Calculated properties

PbHgS₂ (space group #166) by MACE-MPA-0 (machine-learned potential) (remark: without LO-TO splitting) -> highest optical phonon frequency at Γ 221 cm⁻¹
HfPtSi (space group #216) by DFT-PBE (remark: without LO-TO splitting) -> highest optical phonon frequency at Γ 252 cm⁻¹
LiBiO2 (space group R-3m) by SevenNet-l3i5 (machine-learned potential) (remark: without LO-TO splitting) -> highest optical phonon frequency at Γ 439 cm⁻¹
ordered Ga₀.₈Al₀.₂P₀.₄Sb₀.₆ (space group #160) by PET-OMat-S (machine-learned potential) (remark: without LO-TO splitting) -> highest optical phonon frequency at Γ 411 cm⁻¹
SnSiGe2 (space group I-42d), +2% uniaxial strain along [001] by GFN1-xTB (tight binding) (remark: without LO-TO splitting) -> highest optical phonon frequency at Γ 351 cm⁻¹
ordered AlAs₀.₅Sb₀.₅ (space group #160), under uniaxial strain of -2% in the [11-20] direction by PET-MAD-S 1.6 (machine-learned potential) (remark: without LO-TO splitting) -> highest optical phonon frequency at Γ 355 cm⁻¹
cobalt(II) selenide (CoSe) (space group #194), pressurized to 6 GPa by DFT-PBEsol (remark: without LO-TO splitting) -> highest optical phonon frequency at Γ 277 cm⁻¹
YScN₂ (space group #123), shear strain of +3.6% between the [001] and [110] directions by MACE-MPA-0 (machine-learned potential) (remark: without LO-TO splitting) -> highest optical phonon frequency at Γ 517 cm⁻¹
wurtzite copper(I) chloride (space group #186), biaxial ε∥ = -0.5%, (0001) plane by GFN1-xTB (tight binding) (remark: without LO-TO splitting) -> highest optical phonon frequency at Γ 257 cm⁻¹ [observed: unstrained CuCl (F-43m): highest zone-centre phonon 166 cm⁻¹ (4.2 K, inelastic neutron scattering)]
Ca₂SbPO₆ (space group #225), pressurized to 12 GPa by DFT-PBE (remark: without LO-TO splitting) -> highest optical phonon frequency at Γ 843 cm⁻¹
CsCl-type CdLa (space group Pm-3m) by DFT (r2SCAN) (remark: without LO-TO splitting) -> highest optical phonon frequency at Γ 98 cm⁻¹
ordered In₀.₅Al₀.₅P₀.₅As₀.₅ (space group #25), same cell size and shape as InGaPAs by DFT-PBEsol (remark: without LO-TO splitting) -> highest optical phonon frequency at Γ 401 cm⁻¹
Ga3AlN4 (space group P3m1) by PET-MAD-S 1.6 (machine-learned potential) (remark: without LO-TO splitting) -> highest optical phonon frequency at Γ 767 cm⁻¹
Ba₂HfO₄ (space group #139), pressurized to 12 GPa by DFT-PBE (remark: without LO-TO splitting) -> highest optical phonon frequency at Γ 611 cm⁻¹
MgTiN₂ (space group #194) by SevenNet-l3i5 (machine-learned potential) (remark: without LO-TO splitting) -> highest optical phonon frequency at Γ 746 cm⁻¹
WC-type tungsten mononitride by PET-MAD-S 1.6 (machine-learned potential) (remark: without LO-TO splitting) -> highest optical phonon frequency at Γ 443 cm⁻¹
ordered Cd₀.₅Zn₀.₅S₀.₅Se₀.₅ (space group #156) by DFT-PBEsol (remark: without LO-TO splitting) -> highest optical phonon frequency at Γ 279 cm⁻¹
ordered TlGaS₀.₅Se₁.₅ (space group #156) by PET-OMat-S+D3(BJ) (machine-learned potential) (remark: without LO-TO splitting) -> highest optical phonon frequency at Γ 264 cm⁻¹
ZrSe2, sheet by DFT-PBEsol (remark: without LO-TO splitting) -> highest optical phonon frequency at Γ 257 cm⁻¹
NiZnGe₂ (space group #164), same cell size and shape as NiZnSn₂ by DFT-PBEsol (remark: without LO-TO splitting) -> highest optical phonon frequency at Γ 212 cm⁻¹
cassiterite (tin dioxide), biaxial ε∥ = +1%, (001) plane by rigid-ion Morse (force field) (remark: without LO-TO splitting) -> highest optical phonon frequency at Γ 835 cm⁻¹ [observed: unstrained SnO2 (rutile, P42/mnm): highest zone-centre phonon 779.5 cm⁻¹ (powder, 80 K, Raman spectroscopy)]
layered LiCoO2 (space group R-3m), -0.5% biaxial strain in the (11-20) plane by PET-MAD-S 1.6 (machine-learned potential) (remark: without LO-TO splitting) -> highest optical phonon frequency at Γ 603 cm⁻¹ [observed: unstrained LiCoO2 (R-3m): highest zone-centre phonon 594 cm⁻¹ (powder, Raman mapping)]
rocksalt magnesium selenide (space group #225) by DFT-PBEsol (remark: without LO-TO splitting) -> highest optical phonon frequency at Γ 190 cm⁻¹
tellurium-I, +1.5% (0001) biaxial strain, out-of-plane dimension fixed by PBEsol+D3 (remark: without LO-TO splitting) -> highest optical phonon frequency at Γ 129 cm⁻¹ [observed: unstrained Te (P3121): highest zone-centre phonon 141.2 cm⁻¹ (powder, Raman)]